Simulation summary

[PBE+D3(BJ)] demicheleite-(I) (BiSI) (Pnma, No. 62): volume = 29.9 Å³ per atom [measured: volume 29.62 Å³/atom (diffraction)]
[PET-OMat-S+D3(BJ) (machine-learned potential)] monoclinic W2SSe3 (P2_1/m, No. 11): volume = 19.4 Å³ per atom
[DFT (PBE)] trigonal CSi5 (P3m1, No. 156): volume = 17.0 Å³ per atom
[optB88-vdW] zinc-blende GaN, at 3 GPa: volume = 11.7 Å³ per atom [measured: GaN (P63mc) at ambient pressure: volume 11.52 Å³/atom (diffraction)]
[PET-MAD-S 1.6 (machine-learned potential)] Cs2NaLaF6 (Fm-3m): volume = 19.7 Å³ per atom
[MACE-MPA-0 (machine-learned potential)] hexagonal Ti3Co3Ge2Si (P-6, No. 174): volume = 13.5 Å³ per atom
[DFT (r2SCAN)] C14 YOs2 (P63/mmc), -4.5% biaxial strain in the (0001) plane: volume = 17.0 Å³ per atom
[DFT (PBEsol)] monoclinic TiIrPd2Si4 (Pm, No. 6), -2% biaxial strain in the (001) plane: volume = 13.9 Å³ per atom
[DFT (PBE)] tetragonal ScGa2AlN4 (P-42m, No. 111): volume = 12.2 Å³ per atom
[DFT (PBE)] HfZrC2 (R-3m), -2.4% uniaxial strain along [1-100]: volume = 12.6 Å³ per atom
[rigid-ion Morse (force field)] cubic Ba2ZrTiO6 (Fm-3m, No. 225), -1.5% uniaxial strain along [110]: volume = 13.6 Å³ per atom
[MACE-MPA-0+D3(BJ) (machine-learned potential)] orthorhombic SrHgPBr (Pmm2, No. 25), +1% uniaxial strain along [010]: volume = 30.8 Å³ per atom